First-principles data

The (110) surface of In2PBi in I-42d (8.9 Å film) was studied in HISS+SOC, where its theoretical minimum direct energy gap equals 1.153 eV. Within PET-OMat-S (machine-learned potential), neutral antisite Nb on the Rh sublattice (Nb_Rh) in Nb-Mn-Rh compound Nb2Mn3Rh in P63/mmc (supercell size: 36 atoms, reference: pure elements) is found to have an energy of formation of 1.3 eV. As incorporated on the S sublattice (As_S) in Mg3S2Se in Immm (1/18 substitution) was studied in RS-DDH, where its total spin moment per cell equals 1 μ_B and its highest spin moment of any atom equals 0.404 μ_B. The (100) surface plane of Mg-Ir-Zn compound Mg2Ir3Zn6 in C2/m (8.6 Å thick film) was studied in MS1, where its work function φ equals 4.0 eV. The (11-20) surface of Ta2MoN3 in P-6m2 (7.3 Å film) was studied in PET-OMat-S (machine-learned potential), where its surface formation energy equals 2.2 J/m². The (010) surface of BaTa2O6 in C2/m (7.8 Å film) was studied in PBEsol, where its ionization energy equals 6.3 eV. Within r2SCAN+SOC, titanium gold carbide (Ti3AuC) in Cmcm is found to have a density of states within about 0.4 eV of the Fermi energy of 0.692 states/eV per atom. A neutral vacant O site (Va_O) in iridium mercury oxide (Ir2HgO6) in P-31m (supercell size: 27 atoms, reference: pure elements) was studied in BLYP (remark: doubtful: it includes the strain energy of another functional's geometry), where its energy of formation equals 1.9 eV. The (11-20) surface plane of Sr-Pd-Ga compound SrPdGa2 in R-3m (4.3 Å thick film) was studied in LDA, where its work function φ equals 3.4 eV. Experimentally, YI3 (R-3) has a formation enthalpy of -615.2 kJ/mol (298 K, solution calorimetry in 4 N HX). yttrium iodide in R-3 was studied in SCAN+rVV10, where its heat of formation equals -1.9 eV per atom. Within HSE06, F incorporated on the C sublattice (F_C) in Ti2AlC MAX phase (1/8 substitution) is found to have a density of states within about 0.4 eV of the Fermi energy of 0.337 states/eV per atom. a (110)-oriented NaCdSbS3 surface in C2/c (8.5 Å thick film) was studied in HSE06, where its nearest-neighbor distance averaged over all atoms equals 2.510 Å, its vertical distance between the film's topmost and bottommost nuclei equals 7.737 Å and its minimum atomic pair distance r_min equals 2.365 Å. A nanosheet of vanadium platinum selenide (VPtSe4) in C2/m (layer count 2) was studied in BEEF-vdW (remark: doubtful: the gap is so narrow that the bands may be crossed or inverted), where its theoretical energy band gap equals 0.1 eV. Within PBEsol, the (0001) surface plane of Ba-Pb compound BaPb3 in R-3m (5.7 Å thick film) is found to have a surface formation energy of 0.4 J/m². The (100) surface of Ir2CuO6 in P42/mnm (6.7 Å film) was studied in HSE06 (remark: doubtful: it includes the strain energy of another functional's geometry), where its surface formation energy equals 1.4 J/m². Within r2SCAN, Sr3IrC3P2N in Pm is found to have a K_0 of 34 GPa. Cu2SO5 in C2/m was studied in HISS (remark: doubtful), where its theoretical largest gap near E_F equals 4.181 eV. Within HSE06, the (100) surface of FeCo3Pd3 in Imm2 (6.6 Å film) is found to have a density of states within about 0.2 eV of the Fermi energy of 0.243 states/eV per atom, a spin polarization near the Fermi level of -7.69 % and a highest spin moment of any atom of 3.469 μ_B. Within HISS, the Ni-Cu-Zn compound Ni4Cu3Zn in I4/mmm is found to have a theoretical energy band gap of 0.0 eV. Within OFR2, W substituting for Ta in TaFeRhZn in F-43m (1 in 8) is found to have a density of states within about 0.4 eV of the Fermi energy of 0.460 states/eV per atom. Lu substituting for Au in A15 Ta3Au in Pm-3n (1 in 8) was studied in r2SCAN, where its substitution energy E_sub equals 1.4 eV. Within r2SCAN, a neutral Ta interstitial in NaTaN2 in I-42d (32-atom cell) is found to have a largest displacement magnitude among host-lattice atoms of 1.052 Å. a (11-20)-oriented In3Al2N4As surface in R3m (7.0 Å thick film) was studied in r2SCAN, where its nearest-neighbor distance averaged over all atoms equals 1.999 Å, its vertical distance between the film's topmost and bottommost nuclei equals 6.819 Å and its minimum atomic pair distance r_min equals 1.793 Å. Within r2SCAN, the Sr-Ag-In-Ga compound SrAg2InGa in Imm2 is found to have a density of states within about 0.4 eV of the Fermi energy of 0.418 states/eV per atom.